Computed values

PET-MAD-S 1.6 (machine-learned potential) run on beta-P₂W, +2% strain applied along the [010] axis finished: volume = 15.0 Å³ per atom [experimental value: unstrained P2W (Cmc21): volume = 14.64 Å³/atom (diffraction)]
rigid-ion Morse (force field) run on tetragonal O₃SrZr (#140) finished: volume = 14.1 Å³ per atom [experimental value: O3SrZr (Pnma): volume = 13.79 Å³/atom (diffraction)]
SevenNet-l3i5 (machine-learned potential) run on tetragonal Al₂F₉Ga (#123), -1% strain applied along the [110] axis finished: volume = 12.6 Å³ per atom
LDA run on rhombohedral AlAs₄GaIn₂ (#160) finished: volume = 24.9 Å³ per atom
r²SCAN+D3(BJ) run on monoclinic F₄Zr (#13) finished: volume = 12.0 Å³ per atom [experimental value: F4Zr (P42/m): volume = 12.04 Å³/atom (293 K, diffraction)]
Stillinger-Weber (force field) run on Zn3SSeTe (P3m1), -1.5% biaxial strain in the (11-20) plane finished: volume = 23.4 Å³ per atom
GGA-PBE run on cubic Co₇Ge₆Zr₄ (#229), -0.5% strain applied along the [110] axis finished: volume = 14.4 Å³ per atom
MACE-MPA-0+D3(BJ) (machine-learned potential) run on trigonal Cu₂GaInO₄ (#164), (0001) in-plane biaxial strain of +1.2% finished: volume = 12.9 Å³ per atom
GGA-PBE run on orthorhombic B₂Fe₃Ta₆V₃ (#44) finished: volume = 14.1 Å³ per atom
EAM (force field) run on AlMoCo6 (P-6m2), +1.6% biaxial strain in the (11-20) plane finished: volume = 12.5 Å³ per atom
EAM (force field) run on orthorhombic CoFe₃Ni₅Pt₃ (#25) finished: volume = 11.7 Å³ per atom
GGA-PBE run on HfTiGe2Si2 (C2), -1.6% uniaxial strain along [001] finished: volume = 16.0 Å³ per atom
SevenNet-l3i5 (machine-learned potential) run on K2TaNbO6 (P4mm) finished: volume = 13.4 Å³ per atom
PET-OMAD-S+D3(BJ) (machine-learned potential) run on trigonal S₂Se₄Sn₃ (#156), +1.5% strain applied along the [11̄00] axis (remark: doubtful: it relaxed to a cell whose proportions differ from the given one's by over 8%) finished: volume = 22.7 Å³ per atom
GGA-PBEsol run on orthorhombic AsInPSb (#25) (remark: doubtful: it relaxed to a cell whose proportions differ from the given one's by over 8%) finished: volume = 22.2 Å³ per atom
GGA-PBEsol run on tetragonal AgCl₆CsInK (#129) finished: volume = 27.4 Å³ per atom